Simulation summary

cubic As$_{2}$Si by revTPSS => unit cell dimension a 6.010 Å [experiment: a = 6.023 Å (diffraction)]
C40 NbSi$_{2}$ by rVV10 => unit cell dimension a 4.839 Å, c-axis length 6.636 Å [experiment: a = 4.79, c = 6.58 Å (C40)]
β-Ag$_{8}$Se$_{6}$Sn by PBE0 (remark: it relaxed far from the starting structure) => unit cell dimension a 8.047 Å, unit cell dimension b 7.915 Å, c-axis length 11.127 Å [experiment: a = 11.07 Å (β', 298 K, on the paper's own axes)]
perovskite samarium scandate by optB86b-vdW => unit cell dimension a 5.777 Å, unit cell dimension b 7.956 Å, c-axis length 5.511 Å [experiment: a = 5.759, b = 7.963, c = 5.528 Å (orthorhombic perovskite, Pnma setting, powder X-ray diffraction, on the paper's own axes)]